When SnWO4 [Pnna, orthorhombic] is calculated with r²SCAN+U, the volume per atom is 13.8 Å^3/atom. In the lab, it shows a volume of 13.65 Å³/atom (diffraction).